Simulation summary

Task: estimate the GAM result for In3Al2N2P3 (No. 160) (-2% biaxial strain in the (0001) plane).
Answer: volume per atom 19.2 Å³/atom

Q: What does rVV10 give for C26H10N4S4 (P-1)?
A: The volume per atom is 11.6 Å³/atom.
As measured, C26H10N4S4 (P-1) has a volume of 12.22 Å³/atom (298 K, diffraction).

Q: What does GGA-PBEsol give for Al6AsP5 (No. 8)?
A: The volume per atom is 20.9 Å³/atom.

Task: estimate the rev-vdW-DF2 result for ScSb3Se6 (R-3m).
Answer: volume per atom 26.5 Å³/atom

Q: What does PET-OMat-S (machine-learned potential) give for Ta2IrAl5 (No. 12) (+2.4% uniaxial strain along [010])?
A: The volume per atom is 16.3 Å³/atom.

Q: What does GGA-PBEsol give for NiAs-type niobium monosulfide (+3% uniaxial strain along [1-100])?
A: The volume per atom is 15.3 Å³/atom.
In experiments on unstrained NbS (P63/mmc), the volume is 15.42 Å³/atom (diffraction).

Task: estimate the PET-OMat-S (machine-learned potential) result for Li3AcSb2 (P-3m1).
Answer: volume per atom 24.6 Å³/atom

Task: estimate the HSE result for CsBaAs (No. 189).
Answer: volume per atom 39.9 Å³/atom

Task: estimate the GGA-PBEsol result for Ti4NbCo5 (No. 123) (-2.4% biaxial strain in the (100) plane).
Answer: volume per atom 12.6 Å³/atom

Q: What does GGA-PBEsol give for InAuAs2 (No. 12) (-1.6% biaxial strain in the (001) plane)?
A: The volume per atom is 21.3 Å³/atom.

Q: What does PET-OMat-S (machine-learned potential) give for Sr2CuF6 (No. 64) (+1% uniaxial strain along [100])?
A: The volume per atom is 15.6 Å³/atom.
In the lab, unstrained Sr2CuF6 (Cmce) shows a volume of 14.88 Å³/atom (diffraction).

Task: estimate the Stillinger-Weber (force field) result for ZnCd4Se2Te3 (Cm).
Answer: volume per atom 30.2 Å³/atom

Task: estimate the r²SCAN result for CeLaCd3Pb3 (No. 115).
Answer: volume per atom 27.2 Å³/atom

Task: estimate the rVV10 result for Hf2Sn2S7Se (No. 156).
Answer: volume per atom 23.6 Å³/atom

Task: estimate the BEEF-vdW result for Pb2Zn3S5 (No. 160) (at 3 GPa).
Answer: volume per atom 24.3 Å³/atom

Q: What does r²SCAN give for BaCaCuZn4Ge3 (P-4m2)?
A: The volume per atom is 19.7 Å³/atom.